Simulation summary

According to PBEsol, La3Au3AlGa5 (Cm) has a volume per atom of 22 A^3/atom. At the HSE06 level, orthorhombic NbPtPd₄ intermetallic (Cmmm, No. 65) shows a volume per atom of 15 A^3/atom. According to r2SCAN, In2AlSb3 (Imm2) has a volume per atom of 33 A^3/atom. According to PBEsol, Sc4InGa (Amm2) has a volume per atom of 21 A^3/atom. At the BLYP level, orthorhombic HfZr₂CoNi₂Al₃ (Amm2, No. 38) shows a volume per atom of 16 A^3/atom. At the MACE-MPA-0 (machine-learned potential) level, TaNb2Mo13 (P4/mmm) shows a volume per atom of 16 A^3/atom. At the r2SCAN level, monoclinic lead tin telluride (Pb₅SnTe₆) (C2/m, No. 12) shows a volume per atom of 34 A^3/atom. At the r2SCAN level, monoclinic Pb₄Sn₄S₄TeSe₃ (Cm, No. 8) (remark: doubtful: the cells may differ in a second way, such as a distortion that only some of them made, so their differences needn't come from the stated change) shows a volume per atom of 28 A^3/atom. According to PBEsol, monoclinic Rb₂Cu₂Mn₂TeS₃ (C2, No. 5) (remark: not the ground state) has a volume per atom of 23 A^3/atom. According to r2SCAN, monoclinic Mg₂Hg₈S₂Te₇Se (Pm, No. 6) has a volume per atom of 32 A^3/atom. According to r2SCAN, hexagonal Be₂Zr intermetallic (P6/mmm, No. 191) has a volume per atom of 14 A^3/atom. According to HSE06, La4N2O3 (C2/m) has a volume per atom of 19 A^3/atom. According to EAM (force field), hexagonal Ta₂Ti intermetallic (P6₃/mmc, No. 194) has a volume per atom of 18 A^3/atom. According to r2SCAN, tetragonal MnCo₄Ni₄ intermetallic (I4/mmm, No. 139) has a volume per atom of 11 A^3/atom. At the PBEsol level, RhPt3Pd3 (R-3) shows a volume per atom of 15 A^3/atom. According to r2SCAN, orthorhombic lead cadmium sulfide (Pb₃CdS₄) (Imm2, No. 44) has a volume per atom of 26 A^3/atom. At the MACE-MPA-0 (machine-learned potential) level, trigonal palladium platinum nickel germanide (PdPt₂NiGe₂) (P3m1, No. 156) shows a volume per atom of 15 A^3/atom. At the EAM (force field) level, orthorhombic TiPt₅Au₃ intermetallic (Imm2, No. 44) shows a volume per atom of 16 A^3/atom. According to vdW-DF-C09, monoclinic Pb₄Cd₂Te₃Se₃ (C2, No. 5) has a volume per atom of 29 A^3/atom. At the PET-MAD-S 1.6 (machine-learned potential) level, PbCl3 (Fm-3m) shows a volume per atom of 39 A^3/atom. At the HSE06 level, trigonal rubidium lithium tin chloride (RbLiSnCl₆) (P312, No. 149) shows a volume per atom of 31 A^3/atom. According to r2SCAN, tetragonal KRbCl₄F₂ (P4/mmm, No. 123) has a volume per atom of 26 A^3/atom. According to r2SCAN, monoclinic ordered In₀.₆Al₀.₄P (C2/m, No. 12) has a volume per atom of 19 A^3/atom. At the PET-OMAD-S (machine-learned potential) level, rhombohedral barium zirconium oxide (R3̄c, No. 167) shows a volume per atom of 15 A^3/atom. When BaZrO3 (Pm-3m) is measured, the volume is 14.73 Å³/atom (diffraction). At the r2SCAN level, Ti6GeSi2 (P-62m) shows a volume per atom of 16 A^3/atom. According to Stillinger-Weber (force field), monoclinic Hg₂Cd₃S₃Te₂ (Cm, No. 8) has a volume per atom of 28 A^3/atom. At the PBEsol level, orthorhombic Ba₄Cu₄Co₂O₄Se₃S (Amm2, No. 38) shows a volume per atom of 17 A^3/atom. At the r2SCAN level, monoclinic copper germanium sulphide shows a volume per atom of 18 A^3/atom. At the r2SCAN level, orthorhombic lanthanum lutetium iridium telluride (LaLu₅IrTe₂) (Amm2, No. 38) shows a volume per atom of 26 A^3/atom. At the r2SCAN level, monoclinic lanthanum copper selenide (La₆CuSe₅) (C2/m, No. 12) shows a volume per atom of 29 A^3/atom. At the r2SCAN level, tetragonal K₂OsO₂Cl₄ (I4/mmm, No. 139) shows a volume per atom of 24 A^3/atom. In the lab, K2OsO2Cl4 (I4/mmm) shows a volume of 23.76 Å³/atom (diffraction). According to PET-MAD-S 1.6 (machine-learned potential), orthorhombic Mg₃PdAl intermetallic (Pmmn, No. 59) has a volume per atom of 19 A^3/atom.